| compound | symmetry | functional | result |
|---|---|---|---|
| rhombohedral As₂BaCe | #166 | r2SCAN+rVV10 | mean atomic volume 31 Å³/atom |
| tetragonal MgSe₄SnZn(110) surface | #82 | r2SCAN+rVV10 | semi-local DFT ionization potential (IP) 6.37 eV; electron affinity (semilocal DFT) 4.97 eV |
| orthorhombic BaSSnY | #63 | r²SCAN | theoretical band gap 0.0 eV |
| tetragonal LiO₃Pa | #141 | HSE | theoretical band gap 4.2 eV |
| monoclinic Li₂O₄SiZn | #7 | r²SCAN | self-trapping energy of the hole polaron 0.53 eV; energy of the self-trapped hole level above the valence band maximum 1.84 eV |
| vacant triply coordinated oxygen site next to one Nb and one La atom in ZrO₂ with Δμ(O) set to −1 eV | - | r2SCAN (Freysoldt) | thermal trap depth of the first electron 1.40 eV; effective correlation energy U 0.311 eV; binding energy E_bind 1.23 eV |
| rhombohedral F₆RbSb | #148 | HSE | theoretical lowest direct bandgap 7.78 eV |
| LuPtGa | Pnma | r²SCAN | net magnetization 0.0 μB/atom |
| tetragonal Br₆In₂Zr | #128 | vdW-DF-cx | mean atomic volume 31 Å³/atom |
| tetragonal FeNb₄P | #124 | r²SCAN | density 8.02 g/cm3; ΔE vs. competing phases 131 meV atom⁻¹; cohesive energy 5.99 eV atom⁻¹; D(EF) 0.80 per eV per atom |
| trigonal InO₈RbW₂ | #164 | a hybrid's calculation of manganese's light (HSE06 ΔSCF on r2SCAN+U's structure, scaled to measurement) | Mn⁴⁺ R-line energy 1.72 eV |
| triclinic Cl₂F₄NaSb | #2 | r2SCAN+rVV10 | mean atomic volume 20 Å³/atom |